First-principles data

- (110) 3C-SiC surface (F-43m), hydrogen-terminated film, 6.2 Å thick: HSE06@PBE calculated VBM–CBM gap 3.45 eV [experiment: bulk SiC (3C, F-43m): band gap 2.2 eV (298 K)]
- (11-20) SrMg2N2 surface (P-3m1), 5.5 Å thick: HSE calculated VBM–CBM gap 0.88 eV
- AlBP2 (P-4m2): HSE calculated VBM–CBM gap 1.39 eV
- Hf2SiGeO8 (C222): PBE0@PBE calculated VBM–CBM gap 5.71 eV
- Rb2PtS2 (Immm), (100) surface, 5.5 Å film: HSE calculated VBM–CBM gap 0.00 eV
- In2GaPSb2 (Imm2): SCAN calculated VBM–CBM gap 0.00 eV
- (010) alpha-PbF2 surface, 7.8 Å thick: HSE calculated VBM–CBM gap 5.68 eV [experiment: bulk PbF2 (CaF2 type, Fm-3m): band gap 5.0 eV (approximate)]
- TaNbAsP (Imm2), (010) surface, 6.8 Å film: optB88-vdW calculated VBM–CBM gap 0.00 eV
- wulfenite (PbMoO4) (I41/a), (001) surface, 9.0 Å film: GGA-PBE calculated VBM–CBM gap 2.53 eV
- GaSe (P-6m2), sheet, 4 layers: PBE+D3(BJ) calculated VBM–CBM gap 1.11 eV [experiment: GaSe (monolayer, P-6m2): band gap 3.5 eV (monolayer, film, scanning tunnelling spectroscopy)]
- (101) RhPb2 surface (I4/mcm), 6.7 Å thick: GGA-PBE calculated VBM–CBM gap 0.00 eV [experiment: bulk RhPb2 (C16, I4/mcm): band gap 0 eV (a metal, no gap)]
- Sn2SeS3 (P-3m1): revPBE calculated VBM–CBM gap 1.17 eV